Calculated properties

- cubic Rb₂TeI₆ (#225): DFT-r2SCAN volume 45.3 Å³ per atom
- tetragonal VPt (#129), cell parameters taken from VNi: r²SCAN-L density of states within about 0.2 eV of the Fermi level 0.721 states/eV per atom, mean Fermi velocity 3.521 10⁵ m/s
- orthorhombic CuCrO₄ (#63), +0.8% [100] uniaxial strain: DFT-PBEsol (remark: doubtful: this method may have relaxed the cell to another structure than the given one) volume 11.6 Å³ per atom
- monoclinic Mg₂WN₃ (#15): SevenNet-l3i5 (machine-learned potential) (remark: without LO-TO splitting) highest zone-center phonon 683 cm⁻¹
- rhombohedral CB₄Cl₆O (#160), at a pressure of 1 GPa: rVV10 volume 19.5 Å³ per atom; vs expt.: CB4Cl6O (R3m) at ambient pressure: volume 22.69 Å³/atom (292 K, diffraction)
- hexagonal BaPdO₃ (#194): DD-r²SCANH calculated band gap 3.72 eV
- rhombohedral Nb₆Fe₇ (#166), at a pressure of 4 GPa: DFT-HSE06 magnetic moment 1.24 μB per atom
- rhombohedral CdS (#160): DFT-r2SCAN calculated smallest direct gap 1.600 eV; vs expt.: CdS (P63mc): band gap 2.45 eV (298 K)
- cubic PbTi₂GeO₆ (#225), at a pressure of 8 GPa: DFT-r2SCAN volume 11.4 Å³ per atom
- tetragonal Na₂GaH₅ (#123): N12 lowest optical phonon at the zone centre (negative if imaginary) -387.1 cm⁻¹
- Fe6CoSi (P4/mmm), +1.5% biaxial strain in the (110) plane, other dimensions held: DFT-r2SCAN magnetic moment 2.09 μB per atom
- rhombohedral SrPdCl₆ (#148): DFT-PBEsol volume 24.9 Å³ per atom
- BeZnPb2As4 (I-42m), on the lattice of BeZnSn2As4: PBEsol+D3 density of states within about 0.2 eV of the Fermi level 0.071 states/eV per atom
- Al2Se3S2 (Cm): DFT-PBEsol static dielectric constant 18.5
- tetragonal Fe₄Pt₆CoNi (#123), at a pressure of 6 GPa: DFT-PBEsol volume 12.9 Å³ per atom
- full-Heusler ZrCo₂Ga (#225), (001) plane strained biaxially by -1%: PBEsol+SOC magnetic moment 0.24 μB per atom
- Ba2SiSe2S2 (P21/m): DFT-HSE06 lattice constant a 6.711 Å, lattice constant b 7.045 Å, lattice constant c 9.091 Å, density 4.286 g/cm³, mean distance to the nearest neighbour 2.462 Å, β of the conventional cell 108.9 °
- orthorhombic La₂NiPdZn (#44): DFT-r2SCAN density of states within about 0.2 eV of the Fermi level 0.749 states/eV per atom
- tetragonal TiVO₄ (#119), (001) plane strained biaxially by +0.75%: DFT-PBEsol volume 11.0 Å³ per atom
- orthorhombic ZrCoNiZn (#22), (110) plane strained biaxially by +3%: AM05 density of states within about 0.2 eV of the Fermi level 0.616 states/eV per atom, mean Fermi velocity 3.447 10⁵ m/s
- Y2Fe3CoGe4 (C222): DFT-r2SCAN calculated band gap 0.00 eV
- monoclinic RbKAgP (#11): TPSSh calculated band gap 1.78 eV
- monoclinic C₄H₉AsO₄S (#7): HSE06+D3 mean distance from the As site to its 4 nearest neighbours 1.499 Å
- orthorhombic Bi₂O₂S (#58), (100) plane strained biaxially by +1%: DFT-HSE06 calculated band gap 1.69 eV
- rhombohedral MgBe₄SSe₄ (#160), (101̄0) plane strained biaxially by +3%: EV93 calculated smallest direct gap 2.975 eV
- triclinic C₇H₉NO₂Se (#1), cell parameters taken from C₇H₉NO₂S: rVV10 (remark: doubtful: the cell isn't fully relaxed) calculated smallest direct gap 3.906 eV
- tetragonal TiPt₅P (#123), (001) plane strained biaxially by +1%: DFT (LDA) calculated band gap 0.00 eV
- Ca2RhZnO6 (C2/m), at 10 GPa: DFT-r2SCAN change in volume -5.736 %
- monoclinic Nb₂CrMn₃Ni₆ (#12), cell parameters taken from Nb₂CrMn₃Ru₆: DFT-HSE06 calculated band gap 0.00 eV
- rhombohedral In₄GaSb₅ (#166), at a pressure of 3 GPa: DFT-r2SCAN density of states within about 0.2 eV of the Fermi level 0.537 states/eV per atom
- orthorhombic Sc₆Ru₃Rh₂ (#71): DFT-HSE06 density of states within about 0.4 eV of the Fermi level 0.433 states/eV per atom
- Tl2LiCrH6 (P-3m1): MACE-MPA-0 (machine-learned potential) formation energy 0.05 eV per atom